Calculated properties

tetragonal GeS2 (P4_2/nmc, tetragonal), -1.5% biaxial strain in the (001) plane by MS2 -> theoretical bandgap energy 1.74 eV; vs experiment: unstrained GeS2 (phase not stated): band gap 3.4 eV
orthorhombic YSc2Ga2N5 (Imm2, orthorhombic), -1.6% uniaxial strain along [001] by r2SCAN -> conduction-band effective mass 0.36 m₀
cubic Ba2MgIrO6 (Fm-3m, cubic) by PBE (remark: not the ground state) -> ρ_calc 7.136 g cm⁻³, mean NN distance 2.167 Å, cell parameter a 8.176 Å, Ba-site bond length averaged over the 12 nearest neighbours 2.892 Å
rhombohedral SnSiC2 (R3m, rhombohedral) by PBE -> Hill-averaged shear modulus GH 114.6 GPa, E_VRH 276.6 GPa, stiffness matrix element C11 324.3 GPa, stiffness matrix element C12 79.45 GPa, stiffness matrix element C13 57.36 GPa
orthorhombic InCuO (Cmme, orthorhombic) by MACE-MPA-0 (machine-learned potential) -> mean atomic volume 17.7 Å3/atom
NaNbO3 (Pm) by SCAN -> theoretical bandgap energy 2.39 eV; vs experiment: NaNbO3 (perovskite, Pbcm): band gap 3.3 eV
cubic LaBiAl2O6 (Fm-3m, cubic) by SevenNet-l3i5 (machine-learned potential) (remark: without LO-TO splitting) -> highest Γ-point phonon frequency 748 cm⁻¹
trigonal MgCd2S3 (P3m1, trigonal) by PBE -> static relative permittivity 8.8
trigonal HfSiO4 (P-3m1, trigonal) by TPSS -> hole effective mass mh* harmonically averaged over directions 1.368 m₀
HgTe (P3221) by GW (G0W0@PBE) -> theoretical min. direct gap 0.921 eV; vs experiment: HgTe (zincblende, F-43m): band gap 0.0 eV (298 K, zero-gap, direct)
tetragonal HfW2VN2 (P4mm, tetragonal), at 4 GPa by LDA -> mean atomic volume 11.6 Å3/atom
2H-AgGaO2 (P63/mmc) by PBEsol (remark: without LO-TO splitting) -> highest Γ-point phonon frequency 684 cm⁻¹; vs experiment: AgGaO2 (3-layer polytype, R-3m): highest zone-centre phonon 674 cm⁻¹ (powder, Raman)
cubic Sr2TiSnO6 (Fm-3m, cubic) by PBEsol -> cell parameter a 7.961 Å, ρ_calc 5.764 g cm⁻³, mean NN distance 2.126 Å
YGa3Te4 (I422) by r2SCAN -> ΔEf -0.50 eV atom⁻¹
orthorhombic LaAg2 (Imma, orthorhombic) by r2SCAN -> ρ_calc 8.064 g cm⁻³, mean NN distance 2.948 Å, cell parameter a 4.841 Å, lattice parameter b 7.332 Å, lattice parameter c 8.229 Å, Ag-site bond length averaged over the 4 nearest neighbours 2.859 Å
monoclinic SrNb2C2 (P2/m, monoclinic), -1% biaxial strain in the (010) plane by r2SCAN -> D(E) averaged from about 0.2 eV below to about 0.2 eV above EF 0.424 states/eV per atom, E(ε) − E(0) 3.301 meV/atom, average in-plane stress (σxx + σyy)/2 (tensile > 0) -3.078 GPa